{"compound": "rhombohedral NbWCuAl3", "space_group": "R3m", "method": "PET-OMAD-S (machine-learned potential)", "VRH shear modulus G [GPa]": 100.2, "aggregate Young's modulus Y (VRH) [GPa]": 249.8, "C11 [GPa]": 290.4, "C12 [GPa]": 91.14, "C13 [GPa]": 94.05, "C33 [GPa]": 345.5}
{"compound": "tetragonal FeCu2Al4", "space_group": "I4/mmm", "method": "DFT-HSE06", "bulk modulus K [GPa]": 125}
{"compound": "rhombohedral LaYGeSe", "space_group": "R3m", "method": "DFT-PBEsol", "average volume per atom [A^3/atom]": 26.3}
{"compound": "rhombohedral W2NiAl3", "space_group": "R-3m", "method": "EAM (force field)", "remark": "doubtful: it relaxed to a cell whose proportions differ from the given one's by over 8%", "lowest zone-centre optic mode frequency (negative when imaginary) [cm⁻¹]": 69.01}
{"compound": "monoclinic H2CdO2", "experiment": "H2CdO2 (P-3m1): band gap 4.45 eV (nanostructure, 40 nm, optical absorption)", "method": "revPBE0", "theoretical band-gap energy [eV]": 4.29}
{"compound": "La4AlGa3", "space_group": "Cm", "system": "-2% biaxial strain in the (001) plane", "method": "DFT-PBEsol", "average volume per atom [A^3/atom]": 26.2}
{"compound": "GaB4As3PSb", "space_group": "P1", "system": "-0.8% uniaxial strain along [100]", "method": "B1WC", "theoretical minimum direct band gap [eV]": 2.567}
{"compound": "tetragonal ScPdCuGe2", "space_group": "I-4m2", "system": "biaxially strained by -3.6% in the (001) plane, cell otherwise fixed", "method": "DFT-HSE06", "lowest zone-centre optic mode frequency (negative when imaginary) [cm⁻¹]": 113.0}
{"compound": "monoclinic Ti2VMoC4", "space_group": "P2/m", "method": "PET-MAD-S 1.6 (machine-learned potential)", "formation energy per atom [eV/atom]": -0.70}
{"compound": "half-Heusler TaRhSn", "method": "B1WC", "theoretical minimum direct band gap [eV]": 2.225}
{"compound": "rhombohedral Mg3Pb4S7", "space_group": "R-3m", "system": "[0001] axis strained uniaxially by +0.75%", "method": "DFT-HSE06", "theoretical band-gap energy [eV]": 0.38}
{"compound": "monoclinic Cu2ZnSiS2Te2", "space_group": "C2", "system": "(001) biaxial strain, ε = +1.5%", "method": "SCAN+rVV10", "theoretical band-gap energy [eV]": 1.01}
{"compound": "tetragonal Mg3Sc4Zr", "space_group": "P4/mmm", "method": "rVV10", "density of electronic states g(E) within roughly 0.2 eV on either side of the Fermi level [states/eV per atom]": 1.226}
{"compound": "trigonal Ba2CaSe3", "space_group": "P-3m1", "method": "DFT-PBEsol", "electron effective mass m* [m0]": 0.39}
{"compound": "TiTa2Si2", "space_group": "P4/mbm", "method": "DFT-PBEsol", "density of electronic states g(E) within roughly 0.2 eV on either side of the Fermi level [states/eV per atom]": 0.288, "VRH shear modulus G [GPa]": 136.4, "aggregate Young's modulus Y (VRH) [GPa]": 334.9, "C11 [GPa]": 381.4, "C12 [GPa]": 103.2, "C13 [GPa]": 135.2}
{"compound": "trigonal Hf2CN4", "space_group": "P-3m1", "method": "DFT-HSE06", "theoretical band-gap energy [eV]": 3.53}
{"compound": "rhombohedral ordered Ga0.75Al0.25N", "space_group": "R3m", "method": "CHGNet 0.3.0 (machine-learned potential)", "average volume per atom [A^3/atom]": 11.4}
{"compound": "half-Heusler HfPtGe", "system": "[001] axis strained uniaxially by +1.2%", "method": "DFT-r2SCAN", "remark": "without LO-TO splitting", "highest Γ-point phonon frequency [cm⁻¹]": 181}
{"compound": "delafossite AgInO2", "system": "[1-100] axis strained uniaxially by +2.4%", "method": "DFT-r2SCAN", "lowest zone-centre optic mode frequency (negative when imaginary) [cm⁻¹]": 81.34}
{"compound": "tetragonal Pt4GaGe", "space_group": "P4/mmm", "method": "DFT-PBEsol", "C33 [GPa]": 319.2, "C44 [GPa]": 61.23, "unscreened plasma energy averaged over polarisation directions [eV]": 5.848, "intraband plasma frequency ωp (E ∥ ab) [eV]": 5.850, "c-axis unscreened plasma energy [eV]": 5.843, "direction-averaged ρλ [10⁻¹⁶ Ω m²]": 17.78}
{"compound": "Sr2AgHg", "space_group": "Amm2", "method": "rev-vdW-DF2", "bulk modulus K [GPa]": 29}
{"compound": "cubic Ag3NbSe4", "space_group": "P-43m", "method": "rMS-RPBEl", "average volume per atom [A^3/atom]": 30.2}
{"compound": "monoclinic ordered Sn0.5Ge0.25Si0.25", "space_group": "Cm", "method": "mBEEF", "formation energy per atom [eV/atom]": 0.33}
{"compound": "YTi2Ge2", "space_group": "I4/mmm", "method": "DFT-PBEsol", "bulk modulus K [GPa]": 105}
{"compound": "trigonal TiNbSi3C5", "space_group": "P3m1", "method": "SevenNet-0 (machine-learned potential)", "C44 [GPa]": 56.30, "Poisson's ratio (Hill)": 0.338, "polycrystalline longitudinal elastic wave velocity vl [km s⁻¹]": 8.453, "transverse sound velocity vt of the polycrystalline aggregate [km s⁻¹]": 4.181, "Debye temperature from elastic constants [K]": 616.1}
{"compound": "monoclinic Ba2SrZn3O6", "space_group": "C2", "method": "AM05", "enthalpy of mixing ΔH_mix from the P3121 end members BaZnO2 and SrZnO2 [meV per atom]": 1.523}
{"compound": "trigonal ScGaAl2N4", "space_group": "P3m1", "method": "DFT-PBEsol", "average volume per atom [A^3/atom]": 11.6}
{"compound": "orthorhombic Zr2Ta3Al", "space_group": "Cmmm", "method": "PET-MAD-S 1.6 (machine-learned potential)", "bulk modulus K [GPa]": 126}
{"compound": "orthorhombic SrCa3Te2S2", "space_group": "Cmmm", "method": "mBJ", "theoretical band-gap energy [eV]": 2.53}
{"compound": "3R-WS2", "system": "[1-100] axis strained uniaxially by -1.6%", "experiment": "WS2 (P63/mmc): highest zone-centre phonon 438 cm⁻¹ (at 300 K, by infrared reflectance, on a pressed pellet)", "method": "HSE06+D3", "remark": "without LO-TO splitting", "highest Γ-point phonon frequency [cm⁻¹]": 460}
{"compound": "orthorhombic Rb2NaAgTiS4", "space_group": "C222", "system": "in the Rb2NaAgTiSe4 lattice", "method": "LAK", "theoretical minimum direct band gap [eV]": 2.278}
{"compound": "rhombohedral Sc2Ti3Ir", "space_group": "R-3m", "method": "HISS", "lowest zone-centre optic mode frequency (negative when imaginary) [cm⁻¹]": 105.1}